DFT results

## GeSi2O6 (space group C2), (001) in-plane biaxial strain of -1%
HSE06 hybrid DFT results
calculated minimum direct band gap: 6.998 eV

## Al2AsSb (space group Cm), +1.6% biaxial strain in the (100) plane
HSE06@PBE results
calculated minimum direct band gap: 1.159 eV

## Al3Ga3WO12 (space group R3)
mBJ results
calculated minimum direct band gap: 4.061 eV

## ordered Hf0.5Zr0.25Ti0.25O2 (space group Pmm2), (001) in-plane biaxial strain of -2%
DFT (PBEsol) results
calculated minimum direct band gap: 3.620 eV

## YSc2InN4 (space group P2/m)
GW (G₀W₀@PBE) results
calculated minimum direct band gap: 1.528 eV

## wurtzite Si0.5Ge0.5 (space group P63mc), +2.4% biaxial (11-20) strain at constant perpendicular cell length
DFT (PBE) results
calculated minimum direct band gap: 0.319 eV

## corderoite (Hg3S2Cl2) (space group I213)
HSE06@PBE results
calculated minimum direct band gap: 3.004 eV
experiment: optical gap 3.2 eV

## cuprite (Cu2O), (111) in-plane biaxial strain of +2.4%
LAK results
calculated minimum direct band gap: 0.794 eV
experiment: unstrained Cu2O (Pn-3m): band gap 2.2 eV (direct)

## cubic SnBaO3 (space group Pm-3m), initial space group: Pm-3m
DFT (PBE) results
calculated minimum direct band gap: 1.262 eV
experiment: smallest direct gap 3.5 eV (single crystal, onset of direct absorption, approximate, ellipsometry)

## hexagonal CdSe, (0001) in-plane biaxial strain of -0.8%
HSE06@PBE results
calculated minimum direct band gap: 1.438 eV
experiment: CdSe (P63mc): band gap 1.75 eV (n-type)

## AlBaGeH (space group P3m1), -1.5% uniaxial strain parallel to [0001]
DFT-LDA results
calculated minimum direct band gap: 1.216 eV

## ordered Mg0.5Zn0.5O (space group R-3m)
HSE06@PBE results
calculated minimum direct band gap: 4.538 eV
experiment: Mg0.5Zn0.5O (alloy, P63mc): band gap 4.5 eV (film)